At the PET-OMat-S (machine-learned potential) level, VCrCSi in R3m shows a volume of 11.1 Å³/atom.
At the PBEsol level, Ge<sub>3</sub>Si<sub>2</sub> in R-3m (under biaxial strain of +1.2% in the (0001) plane) shows a volume of 22.0 Å³/atom.
According to revTPSS, Mg<sub>2</sub>ZnO<sub>3</sub> in P-3m1 (under biaxial strain of +3% in the (0001) plane) has a volume of 10.0 Å³/atom.
According to PET-OMat-S (machine-learned potential), Mo<sub>6</sub>PbS<sub>8</sub> Chevrel phase (under biaxial strain of +2.4% in the (0001) plane) has a volume of 20.0 Å³/atom. Measurements on unstrained Mo6PbS8 (R-3) find a volume of 18.63 Å³/atom (diffraction).
According to GFN1-xTB (tight binding), In<sub>2</sub>Ga<sub>2</sub>AlAs<sub>5</sub> in R3m (ordered, space group R3m, 21% unlike pairs) has a volume of 24.4 Å³/atom.
At the PBEsol level, Ag<sub>5</sub>CuSn<sub>2</sub> in Pm (under uniaxial strain of +0.5% in the [100] direction) shows a volume of 17.5 Å³/atom.
At the PBE level, Hf<sub>3</sub>NbO<sub>8</sub> in P4/mmm shows a volume of 10.9 Å³/atom.
According to PET-OMat-S (machine-learned potential), L12 ScIn<sub>3</sub> (under biaxial strain of -1.5% in the (111) plane) has a volume of 23.2 Å³/atom. When unstrained ScIn3 (Pm-3m) is measured, the volume is 22.18 Å³/atom (diffraction).